Computed values

Q: What does PBEsol give for the N2 Pt1 Re1 (21-30) surface (P63/mmc)?
A: The work function is 4.8 eV.

Task: estimate the r2SCAN result for the Co1 Nb1 Si1 (2 1 0) surface (Pnma) (spin polarisation off).
Answer: work function 4.6 eV

Task: estimate the r2SCAN result for the Ag2 Co2 Se1 Te5 (0 0 1) surface (Pmmn).
Answer: work function 3.8 eV

Q: What does r2SCAN give for the Ga3 Lu1 (20-21) surface (P63/mmc)?
A: The work function is 4.1 eV.

Q: What does r2SCAN give for the C4 Ta1 Zr3 (2 0 1) surface (Cmmm)?
A: The work function is 3.5 eV.

Task: estimate the vdW-DF-cx result for the (1 0 -2) facet of TiTe3 (titanium tritelluride) (P21/m).
Answer: work function 4.8 eV

Q: What does r2SCAN+rVV10 give for the Ge1 Nb7 S16 (0 1 0) surface (P-1)?
A: The work function is 5.9 eV.

Task: estimate the r2SCAN+D4 result for the (0 1 0) facet of GeSe (germanium selenide) (Cmcm).
Answer: work function 4.8 eV
In the lab, GeSe (Pnma) shows a work function of 5.27 eV (photoemission).

Task: estimate the r2SCAN result for the alpha-PdSn2 (1 1 6) surface.
Answer: work function 4.4 eV

Q: What does r2SCAN+rVV10 give for the (1 1 1) facet of Ni3B (trinickel boride) (Pnma) (spin polarisation off)?
A: The work function is 4.8 eV.

Task: estimate the r2SCAN result for the Mg1 N1 Ti3 (1 1 1) surface (Pm-3m).
Answer: work function 4.5 eV

Task: estimate the r2SCAN result for the N1 Ni1 Zr3 (0 1 1) surface (Cmcm) (spin polarisation off).
Answer: work function 3.5 eV